First-principles data

- Ir₇Hg [Fm3̄m]: HSE06 (remark: doubtful: it includes the strain energy of another functional's geometry) formation enthalpy 0.3 eV per atom
- CeCoSi [P4/nmm], -0.75% uniaxial strain along [001]: r2SCAN+rVV10 total magnetic moment per atom 0.4 μB per atom
- TaCrW₂C₃ [R3m]: PET-MAD-S 1.6 (machine-learned potential) atomic volume 11 Å^3/atom
- CuCo₂IO₆ [R3]: r2SCAN average DOS within approximately ±0.2 eV of the Fermi level 0.437 states/eV per atom, spin polarization around the Fermi energy -96.74 %, maximum local spin moment 2.608 μB
- Hf₃Nb₂O₁₀ [R3̄m]: PET-OMat-S (machine-learned potential) atomic volume 11 Å^3/atom
- Hf5RhRu4 [P4/mmm]: PBEsol average DOS within approximately ±0.2 eV of the Fermi level 0.378 states/eV per atom
- In₂GaAlO₆ [Cm], +1% biaxial strain in the (010) plane: PBE0@PBE calculated Eg (direct) 4.153 eV
- SC16 gallium arsenide, +1.6% biaxial strain in the (001) plane: bond-order (force field) atomic volume 21 Å^3/atom; vs observed: unstrained GaAs (F-43m): volume = 22.59 Å³/atom (diffraction)